{"formula": "A-type yttrium oxide", "sg": "P-3m1", "xc": "revPBE", "V/N [Å^3/atom]": 14.1, "expt.": "Y2O3 (Ia-3): volume 14.87 Å³/atom (diffraction)"}
{"formula": "SnHfNb2S8", "sg": "P3m1", "xc": "PBE+D3(BJ)", "V/N [Å^3/atom]": 20.2}
{"formula": "MgCdTe2", "sg": "P-4m2", "xc": "revPBE", "V/N [Å^3/atom]": 36.7}
{"formula": "vacancy-ordered double perovskite cesium platinum iodide", "case": "biaxially strained by +0.8% in the (111) plane", "xc": "DFT-PBEsol", "V/N [Å^3/atom]": 40.4, "expt.": "unstrained Cs2PtI6 (Fm-3m): volume 40.73 Å³/atom (diffraction)"}